DFT results

ZnPbAs₂ (No. 122)
functional: GGA-PBEsol
cell volume per atom: 26.3 Å^3/atom

InAl₃N₂As₂ (No. 8)
functional: GGA-PBEsol
cell volume per atom: 17.2 Å^3/atom

In₄GaP₄Sb (No. 44), under 3 GPa pressure
functional: GFN1-xTB (tight binding)
cell volume per atom: 25.7 Å^3/atom

NaGaAs (C2/m), at 6 GPa
functional: HSE12
cell volume per atom: 20.5 Å^3/atom

Sc₆CoNi₃Zn₂ (No. 107), -0.8% (001) biaxial strain
functional: HSE
cell volume per atom: 16.4 Å^3/atom

MgZn2S3 (P3m1)
functional: GGA-PBEsol
cell volume per atom: 20.2 Å^3/atom

Ag₂WS₄ (No. 121)
functional: r²SCAN+rVV10
cell volume per atom: 24.0 Å^3/atom

CaZr₂Pt₂ (No. 139)
functional: r²SCAN+SOC
cell volume per atom: 23.0 Å^3/atom

Ga2AlN3 (P3m1), +1% uniaxial strain along [0001]
functional: GGA-PBEsol
cell volume per atom: 11.2 Å^3/atom

RhCo₅ (No. 123)
functional: HSE
cell volume per atom: 11.9 Å^3/atom

AgAlTe₂ (No. 31)
functional: DFT-LDA
cell volume per atom: 29.4 Å^3/atom
measured: AgAlTe2 (I-42d): volume = 29.31 Å³/atom (diffraction)

LaHg₃Al (No. 107), +1% (001) biaxial strain
functional: DFT-LDA
cell volume per atom: 23.0 Å^3/atom